Calculated properties

At the SevenNet-0 (machine-learned potential) level, MgCuO2 [Cmme] (+3% uniaxial strain along [010]) (remark: without LO-TO splitting) shows an ω_max(Γ) of 479 cm^-1.
At the DFT (LDA) level, HfTi2O [Cmmm] shows an electronic density of states near the Fermi level (within about 0.2 eV) of 0.505 states/eV per atom and a ⟨vF⟩ of 3.433 10⁵ m/s.
At the DFT-PBEsol level, AuNiO2 [P6_3/mmc] (constrained to the AuRhO2 lattice) shows a computed Eg of 0.0 eV.
At the DFT-HSE06 level, SrPbHf2O6 [Imm2] (-1% uniaxial strain along [001]) shows a computed Eg (direct) of 4.822 eV.
According to DFT-HSE06, MgPb2Sn2Se5 [Imm2] has a computed Eg (direct) of 0.640 eV.
At the DFT-PBEsol level, Sc3HfSb2C2 [P3m1] (remark: doubtful) shows a 300 K lattice-scattering resistivity in the basal plane of 26.00 uOhm cm, a phonon-limited resistivity along the c axis at room temperature of 95.09 uOhm cm, an electron-phonon coupling strength λ of 0.613 and a conduction-electron mean free path at room temperature of 4.648 nm.
As measured, unstrained In (I4/mmm) has a volume of 25.49 Å³/atom (diffraction). At the vdW-DF2 level, In [I4/mmm] (+1.6% uniaxial strain along [110]) shows a volume of 34 Å3/atom.
At the DFT-r2SCAN level, Zn2Si2PAs3 [C2] (+3% (001) biaxial strain, out-of-plane dimension fixed) shows a static relative permittivity of 13.